Within DFT-PBE, the (110) surface plane of tetragonal GeAlAsSe (space group P4/mmm) (d_slab = 13.7 Å) is found to have a density of states N(E) averaged over approximately E_F ± 0.2 eV of 0.230 states/eV per atom.

Within optB88-vdW, a neutral Pd vacancy in PdAu (space group R-3m) (32-atom cell) (remark: doubtful) is found to have a density of states N(E) averaged over approximately E_F ± 0.4 eV of 0.621 states/eV per atom.

tetragonal potassium iron fluoride KFeF3 (space group I4/mcm) was studied in DFT-r2SCAN (remark: doubtful: the cells may be in different spin or electronic states, so their differences needn't come from the stated change), where its density of states N(E) averaged over approximately E_F ± 0.4 eV equals 0.647 states/eV per atom.

Within BLYP, the (11-20) surface plane of hexagonal intermetallic TiCu (space group P-6m2) (d_slab = 5.4 Å) is found to have a WF of 2.6 eV.

Within DFT (LDA), the (0001) surface of SnO2 (space group P3221) (6.3 Å film) is found to have a CBM depth below vacuum of 6.5 eV. In experiments on SnO2 (P42/mnm), the electron affinity is 5 eV.

Within DFT-PBE, the (0001) surface plane of trigonal intermetallic Au2Cu (space group P-3m1) (d_slab = 6.6 Å) (remark: doubtful: it includes the strain energy of another functional's geometry) is found to have a specific surface energy of 0.5 J m⁻².

The (110) surface plane of cubic scandium cobalt telluride ScCoTe (space group F-43m) (d_slab = 10.7 Å) was studied in DFT-PBE, where its average nearest-neighbor distance ⟨d_NN⟩ equals 2.529 Å, its slab thickness between the outermost nuclei equals 8.842 Å and its minimum nearest-neighbour distance equals 2.379 Å.

Within DFT-PBE, the Al_{Co} defect in tetragonal cobalt hafnium zirconium silicide Co4HfZrSi4 (space group P4/mmm) (with 25% aluminum) is found to have a unit-cell parameter a of 3.705 Å, a lattice parameter c of 10.19 Å, an average distance from the impurity site to the 4 nearest atoms of 2.403 Å and a per-atom volume change ΔV/V_0 of 4.024 %.

Within DFT-PBEsol, a neutral Sn-on-Au antisite in δ-AuSn (space group P63/mmc) (32-atom cell, Sn-rich) (remark: doubtful) is found to have a ΔE_f of 0.6 eV.

A neutral Ga interstitial in GaAl2As3 (space group P3m1) (24-atom cell, from the pure elements) was studied in DFT-r2SCAN (remark: doubtful), where its ΔE_f equals 3.4 eV.

The C_{Si}^× defect (site 1 of 2) in 4H-SiC (32-atom cell, C-rich growth conditions) was studied in PBE+D3(BJ), where its ΔE_f equals 3.2 eV.

Within DFT-PBEsol, the Cd_{Sb} defect in rhombohedral gold antimonide Au5Sb (space group R32) (site fraction 1/4) is found to have a unit-cell parameter a of 5.079 Å, a lattice parameter c of 14.40 Å, an average distance from the impurity site to the 12 nearest atoms of 2.912 Å and a per-atom volume change ΔV/V_0 of -1.442 %.

Within PBE+D3(BJ), monoclinic Bi4Sb2Te9 (space group C2/m) (remark: doubtful: the gap is so narrow that the bands may be crossed or inverted) is found to have a calculated band gap E_g of 0.1 eV.

Within DFT-PBE, the Nb_{Ta}^× defect in trigonal tantalum niobium tungsten phosphide TaNbWP3 (space group P3m1) (supercell size: 24 atoms) is found to have an avg. 1NN radial relaxation around the defect (+ outward, − inward) of -0.001 Å and a maximum host-atom displacement Δr_max of 0.004 Å.

The (0001) surface plane of phenacite-type Ge3N4 (d_slab = 7.7 Å) was studied in HSE06@PBE, where its calculated lowest direct bandgap equals 2.062 eV.

Within optB88-vdW, the (0001) surface plane of beta-Si3N4 (space group P63/m) (d_slab = 7.3 Å) (remark: doubtful: it includes the strain energy of another functional's geometry) is found to have a specific surface energy of 3.0 J m⁻². Experiment gives Si3N4 (phase not stated) a mean surface energy of 1.8 J/m² (clean powder).

The (100) surface plane of monoclinic indium copper oxide InCu3O2 (space group P2) (d_slab = 13.7 Å) was studied in DFT-PBE, where its WF equals 4.0 eV.

The V_{Nb}^× defect in rhombohedral lithium tantalum niobium oxide Li2TaNbO6 (space group R3) (supercell size: 40 atoms) was studied in mBJ, where its net spin magnetic moment per cell equals 5 Bohr magnetons and its maximum spin magnetic moment on a single atom equals 0.901 Bohr magnetons.

Within r2SCAN+rVV10, the (100) surface plane of orthorhombic In2TeS (space group Pmn21) (d_slab = 6.3 Å) is found to have a CBM depth below vacuum of 4.8 eV.

Within DFT-PBE, the (0001) surface plane of hexagonal tantalum germanide TaGe2 (space group P6222) (d_slab = 11.2 Å) is found to have a density of states N(E) averaged over approximately E_F ± 0.2 eV of 0.700 states/eV per atom.

A 2D sheet of monoclinic HfPtSSe3 (space group Cm) (number of layers: 4) was studied in HSEsol, where its calculated lowest direct bandgap equals 1.592 eV.

Within PBE+D3(BJ), Bi2Te2Se (space group R3m) is found to have a mean atomic volume of 32 Å³/atom.

Within DFT-PBEsol, NaNbO3 (space group R3c) is found to have a mean atomic volume of 12 Å³/atom. Measurements on NaNbO3 (R3c) find a volume of 11.93 Å³/atom (84 K, diffraction).

The (110) surface plane of β-LiPb (space group Pm-3m) (d_slab = 17.6 Å) was studied in DFT-PBE, where its average nearest-neighbor distance ⟨d_NN⟩ equals 3.049 Å, its slab thickness between the outermost nuclei equals 15.19 Å and its minimum nearest-neighbour distance equals 3.016 Å.